DFT results

* ZrGe2SiO8 (Amm2): HSE06 calculated band gap 2.81 eV
* AlSbO4 (aluminium antimonate) (P3_121): r2SCAN calculated band gap 3.43 eV
* Ni3PdCo3 (R3): AM05 calculated band gap 0.00 eV
* willemite-II trisilicon tetranitride (I-43d), P = 1.5 GPa: HSE06@PBE calculated band gap 5.51 eV [measured: Si3N4 (amorphous) at ambient pressure: band gap 5.0 eV (298 K)]
* Fe2Ca3O6 (I4/mmm), in the Sr3Fe2O6 lattice: PBE calculated band gap 0.00 eV
* ZnCdSeTe (R3m), biaxially strained by -2.4% in the (10-10) plane: PBE+SOC calculated band gap 0.45 eV
* breithauptite (nickel monoantimonide) (P6_3/mmc), relaxed from P63/mmc: LAK calculated band gap 0.00 eV
* TiSiO4 (P21): rSCAN calculated band gap 4.55 eV
* C (Fd-3m): PBE0 calculated band gap 6.10 eV [measured: band gap 5.5 eV (diamond, bulk)]
* SnTiS4 (C2/m), in the HfSnS4 lattice: rev-vdW-DF2 calculated band gap 0.00 eV
* Ga4Te3Se (P3m1): HSE06@PBE (remark: doubtful: the step to a band edge, which was taken from another method's bands, may not hold here) calculated band gap 0.70 eV
* CdMg3Te4 (P-43m): r2SCAN calculated band gap 2.32 eV [measured: CdMg3Te4 (alloy, F-43m): band gap 2.8 eV (film)]
* Ti3Ca2BaO9 (Cmmm): PBE calculated band gap 1.81 eV
* SnGeO4 (R-3m): SCAN calculated band gap 2.71 eV
* SnMoO4 (Cmmm): PBEsol calculated band gap 0.00 eV
* Al2GaSb3 (Cc): PBEsol calculated band gap 0.89 eV
* zincblende gallium mononitride (F-43m), P = 10 GPa: PBEsol calculated band gap 2.03 eV [measured: GaN (zincblende, F-43m) at ambient pressure: band gap 3.3 eV (0 K)]
* TiS3 (titanium trisulphide) (P2_1/m), biaxially strained by +1.5% in the (001) plane: PBE+D3(BJ) calculated band gap 0.31 eV [measured: unstrained TiS3 (P21/m): band gap 0.9 eV (77 K, photocurrent spectroscopy)]
* Ge2Sc2Te5 (P-3m1), biaxially strained by +1% in the (0001) plane: LDA calculated band gap 0.55 eV
* Zn2HgS3 (P3m1), biaxially strained by +0.5% in the (0001) plane: PBEsol calculated band gap 0.40 eV
* GeSiO4 (P6_3), P = 12 GPa: PBE0@PBE calculated band gap 7.25 eV
* Al2Ga3Sb5 (R3m): r2SCAN calculated band gap 0.71 eV [measured: Al0.4Ga0.6Sb (alloy, F-43m): band gap 1.16 eV (300 K, cast ingot, p-type 8.6e17 to 2.8e18 cm-3, optical)]
* wurtzite beryllium monosulfide (P6_3mc), P = 5 GPa: GW (G0W0 from LDA) calculated band gap 5.02 eV [measured: BeS (F-43m) at ambient pressure: band gap 5.5 eV]
* cubic zinc monosulfide, biaxially strained by +2.4% in the (001) plane: GW (G0W0 from PBE) calculated band gap 2.94 eV [measured: unstrained ZnS (zinc blende, F-43m): band gap 3.7 eV]